Calculated properties

## TaSi7C4Ge4 (P3m1, #156)
rev-vdW-DF2 results
atomic volume: 14.9 Å3/atom

## PbSO4, sheet, on the lattice of SnSO4
PW91 results
theoretical smallest valence-to-conduction band gap at the same k-point: 4.221 eV

## Sr2RuTaO6 (P4/mmm)
PBEsol results
N(E) within ~0.2 eV of EF: 0.278 states/eV per atom
spin polarisation in the vicinity of the Fermi level: -31.21 %
highest spin moment of any atom: 0.754 Bohr magnetons

## Ni5In4Sn (Cm)
PBEsol results
atomic volume: 16.2 Å3/atom

## CrNbS4, sheet
PBE results
magnetic moment per atom: 0.17 μB/atom

## MgGd2Co6Ni3 (R3m)
PBE+U results
cell parameter a: 4.974 Å
c: 23.84 Å

## InGa2PAs2 (Imm2, #44), ε_biax = -2% in the (001) plane
rSCAN results
average electron effective mass: 0.06 m₀

## Mo2RuCuAl8 (Pmm2)
PET-OMAD-S (machine-learned potential) results
Voigt–Reuss–Hill shear modulus: 54.95 GPa
polycrystalline Young's modulus (Hill): 141.4 GPa
polycrystalline Poisson's ratio ν (Hill average): 0.286
speed of sound (longitudinal, polycrystalline): 6.374 km/s
vt (polycrystal): 3.487 km/s
θD^el: 445.7 K

## LiCoNbO4 (P4322)
PBEsol results
atomic volume: 10.7 Å3/atom

## TiNbN2 (P4/mmm, #123), -0.5% [001] uniaxial strain
PET-OMAD-S (machine-learned potential) results
atomic volume: 9.9 Å3/atom

## CrN (I4/mmm, #139)
PBEsol results
atomic volume: 8.4 Å3/atom
expt.: CrN (Fm-3m): volume 8.92 Å³/atom (diffraction)

## HfO2 (P42/nmc, #137), ε_biax = +2% in the (001) plane
vdW-DF-cx results
atomic volume: 11.4 Å3/atom
expt.: unstrained HfO2 (P21/c): volume 11.53 Å³/atom (diffraction)